Calculated properties

Experiment gives Sn (I41/amd) a volume of 27.05 Å³/atom (diffraction). With GGA-PBEsol, we obtain for tetragonal Sn [I4/mmm] a volume of 36.8 Å³/atom. With LDA, we obtain for triclinic ZnPbSn₂P₃Sb [P1] a volume of 25.9 Å³/atom.